monoclinic Ga2Mn7O6 (No. 12) by optPBE-vdW (remark: doubtful: it includes the strain energy of another functional's geometry) -> enthalpy of formation -1.19 eV per atom
cubic AlAg2NaF6 (No. 225), at 1.5 GPa by HSE06 hybrid DFT -> theoretical band-gap energy 4.38 eV
Au2GaTe3 (Cc) by N12 -> cell volume per atom 29.8 Å^3/atom
orthorhombic Sn3CuAgAu7 (No. 44) by MACE-MPA-0 (machine-learned potential) -> enthalpy of formation -0.04 eV per atom
orthorhombic Sn4PdRhBa2 (No. 38) by r2SCAN meta-GGA -> length of lattice vector a 7.758 angstrom, cell parameter along the b axis 4.410 angstrom, length of lattice vector c 12.77 angstrom, crystal density 7.287 g/cm^3, average nearest-neighbor distance ⟨dNN⟩ 2.929 angstrom, minimum first-shell coordination distance d_min of Pd 2.780 angstrom
tetragonal AlNi2V (No. 123), -1% biaxial strain in the (001) plane by DFT (PBEsol) -> cell volume per atom 11.6 Å^3/atom
tetragonal AuFe4Hf5 (No. 123) by DFT (PBEsol) -> enthalpy of formation -0.37 eV per atom
trigonal Ti3Se2Te4 (No. 164), on the lattice of Zr3Se2Te4 by HSE06+D3(BJ) -> theoretical band-gap energy 0.00 eV
orthorhombic Pt2La2SiGe3 (No. 38), -3% uniaxial strain along [001] by r2SCAN meta-GGA -> length of lattice vector a 4.429 angstrom, cell parameter along the b axis 4.477 angstrom, length of lattice vector c 16.65 angstrom, crystal density 9.193 g/cm^3, average nearest-neighbor distance ⟨dNN⟩ 2.639 angstrom, minimum first-shell coordination distance d_min of Pt 2.354 angstrom
hexagonal CdSe (No. 194), started as C2/m by SCAN+rVV10 -> cell volume per atom 27.1 Å^3/atom [observed: CdSe (P63mc): volume 28.05 Å³/atom (diffraction)]
BaSrHgPb (F-43m) by sX-LDA (remark: doubtful: the gap is so narrow that the bands may be crossed or inverted) -> theoretical band-gap energy 0.09 eV
hexagonal ScTi2N (No. 194), on the lattice of Zr2ScN by rMS-RPBEl -> magnetic moment per atom 0.40 μB per atom
Föppl-structure LiO, -0.75% uniaxial strain along [1-100] by GLLB-SC (remark: doubtful) -> harmonic average of the effective mass of holes over crystal directions 3.155 m_0
orthorhombic HfAg2BaSe4 (No. 23) by DFT (PBEsol) -> bulk modulus K 36 GPa
monoclinic ScYSe2O6F2 (No. 6), -0.8% biaxial strain in the (010) plane by HSE06 hybrid DFT -> theoretical smallest direct gap 5.258 eV
monoclinic Mo2WS3Se3 (No. 8) by HSE06+D3(BJ) (remark: doubtful) -> conduction-band effective mass 0.51 m_0